DFT results

## YBCO (Ba2YCu3O7)
rVV10 results
orientation-averaged shear modulus G: 55.5 GPa
polycrystalline Young's modulus E: 144 GPa
orientation-averaged Poisson's ratio: 0.297
C11: 211 GPa
C12: 120 GPa
C13: 66.6 GPa
experiment: shear modulus = 63.1 GPa (corrected for porosity, extrapolated to 0 K, by ultrasonic pulse-echo measurement, on a polycrystal), Young's modulus = 182 GPa (orthorhombic, 300 K, self-flux grown, AFM force spectroscopy), Poisson's ratio = 0.21 (ceramic, oxygen content 7-x)

## wolframite indium tantalate (P2/c, monoclinic)
B3LYP results
orientation-averaged shear modulus G: 75.0 GPa
polycrystalline Young's modulus E: 198 GPa
orientation-averaged Poisson's ratio: 0.319
C11: 263 GPa
C12: 145 GPa
C13: 148 GPa

## NbRh3 (Pm-3m)
r2SCAN0 results
orientation-averaged shear modulus G: 183 GPa
polycrystalline Young's modulus E: 457 GPa
orientation-averaged Poisson's ratio: 0.249
C11: 501 GPa
C12: 205 GPa
C13: 205 GPa

## rocksalt nickel(II) oxide
PBE0 results
orientation-averaged shear modulus G: 108 GPa
polycrystalline Young's modulus E: 277 GPa
orientation-averaged Poisson's ratio: 0.284
C11: 391 GPa
C12: 124 GPa
C13: 124 GPa
experiment: shear modulus = 84 GPa (298 K, fully dense), Young's modulus = 220 GPa (298 K, fully dense), Poisson's ratio = 0.28 (single crystal, 298 K), C11 = 271 GPa (298 K, ultrasonic), C12 = 125 GPa (298 K, ultrasonic)

## lithium calcium aluminum fluoride (LiCAF)
BLYP results
orientation-averaged shear modulus G: 35.0 GPa
polycrystalline Young's modulus E: 88.8 GPa
orientation-averaged Poisson's ratio: 0.268
C11: 109 GPa
C12: 38.5 GPa
C13: 45.0 GPa
experiment: Young's modulus = 110 GPa (single crystal)

## chalcopyrite CdGeAs2 (I-42d)
HSE06 hybrid DFT results
orientation-averaged shear modulus G: 32.4 GPa
polycrystalline Young's modulus E: 82.6 GPa
orientation-averaged Poisson's ratio: 0.277
C11: 94.0 GPa
C12: 45.5 GPa
C13: 48.1 GPa
experiment: shear modulus = 28 GPa, Young's modulus = 74 GPa, Poisson's ratio = 0.315, C11 = 98 GPa (single crystal), C12 = 60.5 GPa (single crystal), C13 = 59.6 GPa (single crystal)

## CeCu2Si2 (I4/mmm)
vdW-DF3-opt2 results
orientation-averaged shear modulus G: 75.5 GPa
polycrystalline Young's modulus E: 187 GPa
orientation-averaged Poisson's ratio: 0.237
C11: 214 GPa
C12: 53.2 GPa
C13: 84.7 GPa

## aragonite-type strontium carbonate
RPBE results
orientation-averaged shear modulus G: 25.0 GPa
polycrystalline Young's modulus E: 64.1 GPa
orientation-averaged Poisson's ratio: 0.281
C11: 64.6 GPa
C12: 22.9 GPa
C13: 30.5 GPa
experiment: shear modulus = 32 GPa (strontianite (aragonite type), single crystal, 298 K, aggregate from single-crystal stiffnesses, Brillouin spectroscopy)